Calculated properties

Cs2CeO3 (space group Cmc21) | DFT (r2SCAN) | depth of the in-gap state of the self-trapped hole 1.24 eV | energy gain upon hole self-trapping 0.51 eV | energy level above the VBM of a hole self-trapped on O 1.24 eV
V2TiO7 (space group Pa-3), substitutional W on the vanadium site | the study of a defect (r²SCAN, against HSE06's band edges, with one trapped carrier's self-interaction removed) | mid-gap defect formation energy in the most favourable chemical-potential limit -0.57 eV
GaPu2 (space group P6_3/mmc) | DFT (r2SCAN) | net spin moment 0.00 μB/atom
Zn2Cu4La (space group Pnma) | r²SCAN+rVV10 | net spin moment 0.00 μB/atom
ordered InSe0.5S2.5 (space group P1) | r²SCAN+rVV10 | B0 16 GPa
Zr5Sn3N (space group P63/mcm) | DFT (r2SCAN) | Wulff shape elongation 1 | Wulff shape flatness 1.05 | area fraction of the dominant facet family in the Wulff shape 43 % | Wulff-averaged surface energy 1.498 J m⁻² | formation energy at a particle size of 5 nm -0.718 eV atom⁻¹ | sphericity of the equilibrium crystal shape 0.96
Sn3Ba4O10 (space group Cmce) | DFT (r2SCAN) | clamped-ion permittivity ε∞ computed with the r2SCAN functional 3.77
Y5Sb3 (space group P63/mcm), no spin | r²SCAN+rVV10 | mass per unit volume 6.15 g/cc | cohesive energy 4.88 eV atom⁻¹ | N(EF) 0.851 per eV per atom
WY7Si8O28 (space group P1) | DFT (r2SCAN) | E_form -3.33 eV atom⁻¹
La7YTi8Sb8O48 (space group P312) | hybrid DFT (HSE06) | volume 13.4 Å³/atom
β-GaO(OH) (space group Pmn21) | hybrid DFT (HSE06) | computed smallest direct gap 5.30 eV; vs experimental value: GaO(OH) (Pnma): band gap = 4.9 eV (nanostructure, UV-vis absorption)
CdGeN2 (space group Pmc2_1) | DFT (r2SCAN) | clamped-ion permittivity ε∞ computed with the r2SCAN functional 6.54
MoBi14O24(110) slab (space group P1) | DFT (r2SCAN) | γ_surf 0.25 J m⁻²
Zn2SrAs2(10-11) slab (space group P-3m1) | DFT (r2SCAN) (remark: on (10−11), next to As and Zn) | Ea(H2* dissociation, r2SCAN) 1.22 eV | ΔE‡_diss from H2(g) (r²SCAN) 1.146 eV | r2SCAN final-state (FS) energy of H2 split into neighbouring adsorbates 0.91 eV | transition-state energy ETS for dissociative adsorption of H2 (r²SCAN) 1.15 eV
Zr3C (space group R-3m), dilute Tb impurity | DFT (r2SCAN) | enthalpy of solution of Tb 0.22 eV | solution enthalpy ΔH_sol of Tb at the solid solubility limit 0.22 eV | relaxation volume of the Tb solute 5.2 Å^3
Al3IrZr2(10-10) slab (space group P6_3/mmc) | DFT (r2SCAN) | γ_surf 1.69 J m⁻²
MoW4Ta2(10-14) slab (space group R-3m) | DFT (r2SCAN) | γ_surf 3.60 J m⁻²
Sc3SiN2 (space group P6_3/mmc) | hybrid DFT (HSE06) | computed E_gap 0.00 eV
Ni21U2B6(111) slab (space group Fm-3m), NM calculation | RPBE | γ_surf 1.80 J m⁻²
Ta3Ti2B6(111) slab (space group Cmmm) | DFT (r2SCAN) | γ_surf 3.33 J m⁻²
CaGe2 (space group P-3m1) | r²SCAN+rVV10 | Wulff shape elongation 1.07 | Wulff shape flatness 1 | Wulff-averaged surface energy 0.834 J m⁻² | formation energy at a particle size of 5 nm -0.402 eV atom⁻¹ | sphericity of the equilibrium crystal shape 0.95
SrTeO4 (space group Pbcn) | DFT (r2SCAN) | net spin moment 0.00 μB/atom
orthorhombic AlNbTi2(110) slab | DFT (r2SCAN) (remark: on (110), with the saddle 0.54 eV below the gas) | ΔE‡_diss from NH3(g) (r²SCAN) 0.00 eV
rocksalt TlI | hybrid DFT (HSE06) | computed smallest direct gap 2.61 eV | computed Eg (with SOC) 2.24 eV; vs experimental value: TlI (Cmcm): band gap = 2.8 eV